Computed values

According to rigid-ion Morse (force field), α-quartz germanium(IV) oxide (-1.5% biaxial strain in the (0001) plane) has a lowest optical-branch frequency at the BZ center (negative for an imaginary mode) of 128.8 cm-1.
According to DFT-PBEsol, Ru3Al5 in Cmm2, orthorhombic (remark: doubtful: it relaxed to a cell whose proportions differ from the given one's by over 8%) has a lowest optical-branch frequency at the BZ center (negative for an imaginary mode) of -36.32 cm-1.
Measurements on YAlGe (Cmcm) find a volume of 20.31 Å³/atom (diffraction). At the PET-MAD-S 1.6 (machine-learned potential) level, YAlGe in P21/m shows a V/N of 20.3 Å³/atom.
According to DFT-r2SCAN, AuMg4 in I4/mmm, tetragonal has a V/N of 20.2 Å³/atom.
Experimentally, ScB2 (P6/mmm) has a volume of 10.08 Å³/atom (diffraction). At the DFT (LDA) level, AlB2-type scandium diboride shows a V/N of 9.5 Å³/atom.
According to HSEsol, TiCrSi3C5 in P3m1, trigonal has a calculated VBM–CBM gap of 0.85 eV.
According to DFT (LDA), In3AlPAs3 in Pmm2, orthorhombic (at 2 GPa) (remark: without LO-TO splitting) has a highest Γ-point phonon frequency of 403 cm-1.
At the AM05 level, SnPbGe7Si in Cm, monoclinic shows a formation energy of 0.10 eV atom⁻¹.
According to HISS, VWGe4 in C2/m, monoclinic (remark: without LO-TO splitting) has a highest Γ-point phonon frequency of 300 cm-1.
At the DFT-HSE06 level, SrB2PtO6 in R-3 (+2% biaxial strain in the (11-20) plane) shows a calculated Eg^dir of 4.105 eV.
According to PET-OMAD-S (machine-learned potential), In5P2As2Sb in Cm (-0.8% uniaxial strain along [100]) has a lowest optical-branch frequency at the BZ center (negative for an imaginary mode) of 39.91 cm-1.
At the DFT-PBEsol level, KRbNaBiF6 in F-43m (on the lattice of KRbNaInF6) shows a calculated VBM–CBM gap of 4.86 eV.
According to PET-OMat-S (machine-learned potential), Ru2AlSi in Fm-3m, cubic (+1% uniaxial strain along [110]) has a V/N of 13.0 Å³/atom.
At the GFN1-xTB (tight binding) level, ZrS3 (zirconium trisulphide) in P2_1/m, monoclinic (+2% uniaxial strain along [100], other dimensions held) (remark: doubtful: it relaxed to a cell whose proportions differ from the given one's by over 8%) shows an energy relative to the unstrained structure of 2.297 meV per atom and a σ (uniaxial, tension positive) of 1.819 GPa.
At the DFT-r2SCAN level, TaNiSi in F-43m, cubic (at 20 GPa) shows a lowest optical-branch frequency at the BZ center (negative for an imaginary mode) of 276.9 cm-1.
According to DFT-HSE06, K3RbSr4Bi4 in I4mm, tetragonal has a calculated VBM–CBM gap of 1.16 eV.
At the DFT-r2SCAN level, BaSiTe3 in C2/m shows a formation energy of -0.88 eV atom⁻¹.
At the PBEsol+D3 level, Ca3NF3 in P2_1/m, monoclinic shows a formation energy of -3.14 eV atom⁻¹.
At the DFT-r2SCAN level, Sc2SSe2 in C2/m, monoclinic (remark: doubtful) shows an average electron effective mass of 0.44 m0.
According to SCAN+rVV10, BaSrAg2Ga2 in P-3m1, trigonal has a N(E) within ~0.2 eV of EF of 0.822 states/eV per atom.
At the r²SCAN+D3(BJ) level, MgAg2SnS4 in I-4, tetragonal shows a V/N of 23.5 Å³/atom.
At the DFT (LDA) level, Zn3Se2Te in Imm2, orthorhombic (remark: doubtful) shows an ε(0) of 10.7.
At the DFT-r2SCAN level, MgCu2SiSTe3 in Cm, monoclinic (remark: doubtful) shows an average electron effective mass of 0.39 m0.
At the PET-OMAD-S (machine-learned potential) level, BeSiP2 in I-42d shows a V/N of 16.5 Å³/atom.